Computed values

formula; symmetry; case; method; remark; result; experiment
Re2MoS4Se2; P-6m2; -; rVV10; -; "density of states within about 0.2 eV of the Fermi level 0.646 states/eV per atom; spin polarisation near the Fermi level 4.24 %; largest spin moment on one atom 0.103 μB"; -
TiIr7; Fm-3m; -1% biaxial strain in the (001) plane; HSE06; -; "density of states within about 0.2 eV of the Fermi level 0.670 states/eV per atom; energy relative to the unstrained cell 5.913 meV/atom; mean in-plane stress, positive in tension -7.009 GPa"; -
WNb2; P-1; on the lattice of WMo2; HISS; -; density of states within about 0.2 eV of the Fermi level 0.694 states/eV per atom; -
Co3Al2Ge2; Immm; -0.5% biaxial strain in the (100) plane; SOGGA; -; density of states within about 0.2 eV of the Fermi level 0.484 states/eV per atom; -
BaMg6Al2; P4/mmm; -; OFR2; doubtful; density of states within about 0.2 eV of the Fermi level 0.449 states/eV per atom; -
Mn3Ir; Pm-3n; -; PBEsol; not the ground state; "density of states within about 0.2 eV of the Fermi level 1.307 states/eV per atom; spin polarisation near the Fermi level 6.15 %; shear modulus (Hill average) 107.1 GPa; Young's modulus (Hill average) 284.0 GPa; elastic constant C11 512.9 GPa; elastic constant C12 151.3 GPa"; -
MgScPtRh; F-43m; -; rSCAN; doubtful: the average over energy may be far from the value at the Fermi level itself, and can even change the other way; density of states within about 0.2 eV of the Fermi level 0.458 states/eV per atom; -
YIr; P63/mmc; on the lattice of LaIr; HISS; doubtful; density of states within about 0.2 eV of the Fermi level 0.426 states/eV per atom; -
ZrPS; P4/nmm; -; HSE06; -; density of states within about 0.2 eV of the Fermi level 0.252 states/eV per atom; -
TaVAl; Imma; -; r2SCAN; -; "density of states within about 0.2 eV of the Fermi level 0.724 states/eV per atom; Drude plasma energy (mean over directions) 3.811 eV; resistivity times mean free path, ρλ (mean over directions) 12.66 10⁻¹⁶ Ω m²"; -
L12 Pt3Ag; Pm-3m; -; r2SCAN+SOC; -; density of states within about 0.2 eV of the Fermi level 0.933 states/eV per atom; -
InNi2Sn; P4/mmm; on the lattice of PdNi2Sn; PBEsol; -; "density of states within about 0.2 eV of the Fermi level 0.435 states/eV per atom; mean Fermi velocity 6.103 10⁵ m/s; largest spin moment on one atom 0.000 μB; Drude plasma energy (mean over directions) 6.336 eV; Drude plasma energy (in the basal plane) 6.062 eV; Drude plasma energy (along c) 6.851 eV"; -
Ni5PTe2; I4/mmm; -; r2SCAN+rVV10; -; density of states within about 0.2 eV of the Fermi level 0.577 states/eV per atom; -
V4As2CN; P-3m1; -; r2SCAN+SOC; -; density of states within about 0.2 eV of the Fermi level 0.705 states/eV per atom; -
ZrAuAg2; I-4m2; -; HSE06; -; "density of states within about 0.2 eV of the Fermi level 0.518 states/eV per atom; mean Fermi velocity 5.024 10⁵ m/s"; -
TaPd2; Immm; +3.6% biaxial strain in the (001) plane, other dimensions held; MS2; doubtful: the average over energy may be far from the value at the Fermi level itself, and can even change the other way; density of states within about 0.2 eV of the Fermi level 0.645 states/eV per atom; -
WCo2Ni; P4/mmm; on the lattice of TiCo2Ni; r2SCAN-L; -; "density of states within about 0.2 eV of the Fermi level 0.607 states/eV per atom; mean Fermi velocity 2.334 10⁵ m/s; largest spin moment on one atom 0.000 μB"; -
Hf3RhCu2; P4/mmm; -; WC; -; density of states within about 0.2 eV of the Fermi level 1.087 states/eV per atom; -
SrCaIr4Ge4; Cmmm; +1.5% biaxial strain in the (001) plane, other dimensions held; optB88-vdW; -; "density of states within about 0.2 eV of the Fermi level 0.281 states/eV per atom; energy relative to the unstrained cell 6.522 meV/atom; mean in-plane stress, positive in tension 3.445 GPa"; -
Pt6SiGe3; C2/m; +0.8% uniaxial strain along [100]; r2SCAN; -; "density of states within about 0.2 eV of the Fermi level 0.357 states/eV per atom; energy relative to the unstrained cell 0.470 meV/atom; uniaxial stress, positive in tension 1.119 GPa"; -
Hf2Mn3Ir; R-3m; -3% biaxial strain in the (11-20) plane; PBEsol; "not the ground state; doubtful"; "density of states within about 0.2 eV of the Fermi level 1.033 states/eV per atom; spin polarisation near the Fermi level -9.11 %; largest spin moment on one atom 1.397 μB; energy relative to the unstrained cell 15.17 meV/atom; mean in-plane stress, positive in tension -11.83 GPa"; -
Ag2CoAl3; P4/mmm; -; PBEsol; -; "density of states within about 0.2 eV of the Fermi level 0.325 states/eV per atom; spin polarisation near the Fermi level -25.46 %; shear modulus (Hill average) 52.06 GPa; Young's modulus (Hill average) 137.7 GPa; elastic constant C11 198.3 GPa; elastic constant C12 94.45 GPa"; -
L10 iron platinum; -; at 6 GPa; HSE06; -; "density of states within about 0.2 eV of the Fermi level 0.403 states/eV per atom; spin polarisation near the Fermi level -47.65 %; largest spin moment on one atom 3.470 μB"; FePt (P4/mmm): ordered moment = 2.8 μB (for Fe, by neutron diffraction, on a bulk sample)
SrAu2CuSn; I-4m2; -; r2SCAN+SOC; -; density of states within about 0.2 eV of the Fermi level 0.383 states/eV per atom; -
Cs2HgF5; P4/mmm; -; LDA; -; density of states within about 0.2 eV of the Fermi level 0.692 states/eV per atom; -
Zr2ZnAl; Cmmm; -; r2SCAN; -; "density of states within about 0.2 eV of the Fermi level 0.680 states/eV per atom; mean Fermi velocity 3.561 10⁵ m/s; Drude plasma energy (mean over directions) 4.009 eV; resistivity times mean free path, ρλ (mean over directions) 13.59 10⁻¹⁶ Ω m²"; -
SrRhGa; P4/nmm; +0.75% biaxial strain in the (001) plane; r2SCAN; -; "density of states within about 0.2 eV of the Fermi level 0.219 states/eV per atom; energy relative to the unstrained cell 1.064 meV/atom; mean in-plane stress, positive in tension 0.923 GPa"; -
HfNi2Si2; I4/mmm; -; HISS+SOC; -; density of states within about 0.2 eV of the Fermi level 0.301 states/eV per atom; -
FePdPt2; P4/mmm; -1.5% uniaxial strain along [110]; N12; -; "density of states within about 0.2 eV of the Fermi level 1.157 states/eV per atom; largest spin moment on one atom 3.032 μB; energy relative to the unstrained cell 2.812 meV/atom; uniaxial stress, positive in tension -4.247 GPa"; -
TaCu3; P4/mmm; -; HSE06; -; "density of states within about 0.2 eV of the Fermi level 0.482 states/eV per atom; mean Fermi velocity 5.962 10⁵ m/s"; -
HfVS2Te2; P-3m1; on the lattice of HfSnS2Te2; optB88-vdW; -; "density of states within about 0.2 eV of the Fermi level 0.805 states/eV per atom; spin polarisation near the Fermi level 78.21 %; largest spin moment on one atom 1.501 μB"; -
AgCoP; F-43m; -; SCAN+rVV10; -; "density of states within about 0.2 eV of the Fermi level 0.401 states/eV per atom; mean Fermi velocity 6.869 10⁵ m/s; spin polarisation near the Fermi level 8.10 %; largest spin moment on one atom 1.615 μB"; -